{"compound": "Zr2HfScN", "space_group": "P4/mmm", "method": "PET-MAD-S 1.6 (machine-learned potential)", "elastic constant C44 [GPa]": 63.78, "Poisson's ratio (Hill average)": 0.273, "longitudinal speed of sound in a polycrystal [km/s]": 4.960, "transverse speed of sound in a polycrystal [km/s]": 2.772, "elastic Debye temperature [K]": 345.7}
{"compound": "RuNbWV", "space_group": "F-43m", "method": "r²SCAN", "energy of formation [eV/atom]": -0.1}
{"compound": "In2Ga3P3Bi2", "space_group": "R3m", "method": "PET-MAD-S 1.6 (machine-learned potential)", "elastic constant C44 [GPa]": 24.25, "Poisson's ratio (Hill average)": 0.298, "longitudinal speed of sound in a polycrystal [km/s]": 3.860, "transverse speed of sound in a polycrystal [km/s]": 2.071, "elastic Debye temperature [K]": 230.3}
{"compound": "GaPd2La2As", "space_group": "P-6m2", "method": "r²SCAN", "energy of formation [eV/atom]": -1.1}
{"compound": "Ga6AuLa", "space_group": "P4/mmm", "system": "biaxial ε_∥ = +1%, (100) plane", "method": "GGA-PBEsol", "calculated band gap [eV]": 0.0}
{"compound": "L21 AlPd2Hf", "method": "PET-OMAD-S (machine-learned potential)", "longitudinal speed of sound in a polycrystal [km/s]": 4.189, "transverse speed of sound in a polycrystal [km/s]": 1.488, "elastic Debye temperature [K]": 199.7, "experiment": "Debye temperature 177 K (cubic Heusler, calorimetric, heat capacity)"}
{"compound": "Sn8IrZn3", "space_group": "Pm-3m", "method": "r²SCAN", "lowest optical phonon at the zone centre (negative if imaginary) [cm⁻¹]": 50.81}
{"compound": "TiW2C2Si", "space_group": "Cm", "method": "GGA-PBEsol", "density of states within about 0.2 eV of the Fermi level [states/eV per atom]": 0.333, "Drude plasma energy (mean over directions) [eV]": 1.540, "resistivity times mean free path, ρλ (mean over directions) [10⁻¹⁶ Ω m²]": 50.20}